Crystal & Symmetry & Case & Functional & Remark & Result & observed \\
\hline
ordered In$_{2}$CS$_{0.5}$Te$_{0.25}$Se$_{0.25}$ & Imm2 & - & HISS & - & theoretical band gap 0.0 eV & - \\
MgTi$_{2}$C & R3m & - & DFT-PBEsol & - & theoretical band gap 0.0 eV & - \\
BaTi$_{2}$O$_{5}$ & Pnma & uniaxial [010] strain of +0.8% & PET-MAD-S 1.6 (machine-learned potential) & - & cell volume per atom 14 Å³/atom & unstrained BaTi2O5 (C2): volume 12.70 Å³/atom (293 K, diffraction) \\
NaBaVF$_{6}$ & P312 & +0.5% biaxial strain parallel to (0001) & r2SCAN+SOC & - & max. atomic spin moment m$_{s}$ 1.853 μB; largest magnitude of the atomic orbital moment μ$_{L}$ 0.026 μB & - \\
Ni$_{5}$CuGa$_{4}$ & P4/mmm & -2.4% biaxial strain parallel to (001) & DFT-PBEsol & doubtful & E$_{strained}$ − E$_{unstrained}$ 3.121 meV atom⁻¹ & - \\
inverse Heusler Fe$_{2}$CoSi & - & +2% biaxial strain parallel to (001) & DFT-PBEsol & - & mass density 7.678 g/cm^3; mean NN distance 2.409 Å; shortest center-to-vertex distance in the Co coordination polyhedron 2.409 Å; longest Co–neighbour distance in the first coordination sphere 2.409 Å; (001) out-of-plane strain -2.419 % & - \\
Rh$_{2}$CuAl & P2/m & keeping the Ni$_{2}$CuAl lattice & OFR2 & doubtful & average Fermi velocity 4.934 10⁵ m/s & - \\
K2ZrTaO6 & Fm-3m & - & DFT-PBEsol & - & electronic DOS in a window of about ±0.2 eV centered on the Fermi energy 0.515 states/eV per atom; isotropic shear modulus μ (Hill approximation) 93.98 GPa; Hill-averaged Young's modulus 237.3 GPa; elastic stiffness coefficient c$_{11}$ 368.1 GPa; elastic stiffness coefficient c$_{12}$ 66.02 GPa; elastic stiffness coefficient c$_{44}$ 67.74 GPa & - \\
WO$_{2}$ & Pbca & - & TPSS & - & reflectance (589 nm) 30.26 %; 589 nm refractive index 2.881; extinction coefficient at 589 nm 1.210; 193 nm refractive index 1.693; extinction coefficient at 193 nm 0.952 & - \\
LiFeBr$_{2}$I$_{2}$ & C2 & +0.75% biaxial strain parallel to (001) & rSCAN & - & net spin moment 0.0 μB/atom & - \\
CdZnSeTe & Pmm2 & - & DFT (LDA) & - & theoretical band gap 0.5 eV & - \\
La2Pd4As3Sb & P-4m2 & - & N12 & - & cell volume per atom 20 Å³/atom & - \\